RbFe2F6 in Imma, no. 74 / r2SCAN+U / density 3.67 g/cm³ / energy above competing phases 3 meV/atom
In2ThF6 in P-62m, no. 189 / HSE06 / volume 17.8 Å³/atom
V2H in P-4m2 / r²SCAN / density 5.88 g/cm³ / cohesive energy 4.04 eV/atom / states at Fermi level 0.69 per eV per atom
RbIr4Sb2 in Cmmm, no. 65 / r2SCAN+rVV10 / volume 22.4 Å³/atom
silver indium telluride in Cmmm, no. 65 / r2SCAN+rVV10 / net moment 0.00 μB/atom
Fe9Ir7 in Pm-3m, no. 221 / r²SCAN / energy of formation -0.15 eV/atom
GdCuZn in Pnma, no. 62 / PBE / largest atomic moment 6.98 μB / magnetisation 0.00 T / size of the spin polarisation at Fermi level 0.0 % / lead of parallel spins over the best other order -11 meV per magnetic atom
UCu2Ge2 in I4/mmm, no. 139 / r²SCAN / net moment 0.00 μB/atom; vs measured: saturation moment per atom 0.348 μB (single crystal, 2 K, SQUID magnetometry)